{"compound": "tetragonal chromium monoboride", "method": "PET-MAD-S 1.6 (machine-learned potential)", "volume [Å^3/atom]": 8.2, "expt.": "CrB (Cmcm): volume = 8.55 Å³/atom (diffraction)"}
{"compound": "Co₂AgCu", "space_group": "R3m", "method": "EAM (force field)", "remark": "without LO-TO splitting", "highest optical phonon frequency at Γ [cm^-1]": 281}